GGA-PBEsol predicts that Ruddlesden–Popper Sr4Ti3O10 has an atomic volume of 12.5 Å3/atom.

SevenNet-0+D3(BJ) (machine-learned potential) predicts that CuAu-ordered GaInSb2 has an atomic volume of 31.8 Å3/atom.

PBE+D3(BJ) gives HfCl4 [P2/c] (+1.5% biaxial strain in the (001) plane) an atomic volume of 27.9 Å3/atom. In experiments on unstrained HfCl4 (P2/c), the volume is 27.35 Å³/atom (diffraction).

PET-OMAD-S (machine-learned potential) predicts that Al4PSb3 [Cm, no. 8] has an atomic volume of 26.7 Å3/atom.

GGA-PBEsol gives CaLa2TiO6 [P2_1/c, no. 14] (uniaxial strain ε = +1.5% along [010]) an atomic volume of 13.4 Å3/atom.

GGA-PBE predicts that wurtzite indium monoarsenide [P6_3mc, no. 186] has an atomic volume of 29.8 Å3/atom. As measured, InAs (F-43m) has a volume of 27.79 Å³/atom (diffraction).

PET-MAD-S 1.6 (machine-learned potential) gives Pb5SnS3Se3 [Cm, no. 8] an atomic volume of 27.8 Å3/atom.

GGA-PBEsol predicts that BaY2Zr [P-6m2, no. 187] (uniaxial strain ε = +0.5% along [1-100]) has an atomic volume of 31.9 Å3/atom.

PET-OMat-S (machine-learned potential) gives NaLiCl2 [R-3m, no. 166] an atomic volume of 20.0 Å3/atom.

MACE-MPA-0 (machine-learned potential) predicts that Co2Ni2SiGe3 [Pm] (-1% uniaxial strain along [010]) has an atomic volume of 13.0 Å3/atom.

GGA-PBE predicts that Si3Ge3P8 [Pm, no. 6] has an atomic volume of 22.0 Å3/atom.

GGA-PBE gives CdHgAsBr [R3m] (-3.6% uniaxial strain along [0001]) an atomic volume of 32.4 Å3/atom.

PET-OMat-S (machine-learned potential) predicts that Ag3Cd [Pnnm] (+0.5% biaxial strain in the (100) plane) has an atomic volume of 18.7 Å3/atom.

DFT-LDA gives TaVF [Cm, no. 8] an atomic volume of 12.9 Å3/atom.

PET-OMAD-S (machine-learned potential) predicts that LaOH [Fddd, no. 70] (P = 9 GPa) has an atomic volume of 15.8 Å3/atom.

r²SCAN predicts that GeSi4C5 [Cm, no. 8] ((100) in-plane biaxial strain of +1.5%) has an atomic volume of 11.2 Å3/atom.

PBE+U gives Ba2NiB2O6 [C2/m, no. 12] an atomic volume of 12.8 Å3/atom.

MACE-MPA-0 (machine-learned potential) gives LuIn2GaO6 [P-6m2, no. 187] an atomic volume of 13.2 Å3/atom.

optB88-vdW predicts that YAlO3 [Imma] has an atomic volume of 10.3 Å3/atom. In experiments on YAlO3 (P63/mmc), the volume is 12.34 Å³/atom (diffraction).

PET-OMAD-S (machine-learned potential) gives NiSi2 [Fm-3m] (-1% uniaxial strain along [001]) an atomic volume of 13.0 Å3/atom. Measurements on unstrained NiSi2 (Fm-3m) find a volume of 13.17 Å³/atom (diffraction).

r²SCAN gives Ru4Pt [P-3m1, no. 164] an atomic volume of 13.9 Å3/atom.

PET-OMat-S (machine-learned potential) predicts that La2BiAlO6 [I4/m] has an atomic volume of 13.9 Å3/atom.

DFT-LDA gives Pt2NiCd [C2/m, no. 12] an atomic volume of 14.5 Å3/atom.

PET-OMAD-S (machine-learned potential) gives In4Ga2P5As [Pm, no. 6] ((100) in-plane biaxial strain of -2%) an atomic volume of 23.5 Å3/atom.